Computed values

## Ge2SSe (P2_1/m), sheet, 2-layer slab
HSE06@PBE results
ionization potential: 4.86 eV
experiment: Ge2SSe (alloy, Pnma): ionisation energy = 5.6 eV (XPS)

## PtSnS4 (C2/m), sheet, 1 layer thick
PBE0@PBE results
ionization potential: 7.09 eV

## Bi2Sb2SeTe5 (P2/m), sheet, 1 layer thick
PBE+D3(BJ) results
ionization potential: 5.13 eV

## Cd4CsP3 (11-20) surface (R-3m), 8.7 Å thick
r2SCAN results
ionization potential: 4.15 eV

## VNbO5 (010) surface (Cm), 9.2 Å thick
PBEsol results
ionization potential: 6.68 eV

## GaInSe2 (P6_3mc), sheet, 3-layer slab
PBE+D3(BJ) results
remark: doubtful
ionization potential: 5.13 eV

## hexagonal LaCl3 (0001) surface (P6_3/m), 8.8 Å thick
HSE06 results
ionization potential: 8.10 eV

## Sc2GaN3 (Immm), (010) surface, 4.5 Å film
PBE results
ionization potential: 3.98 eV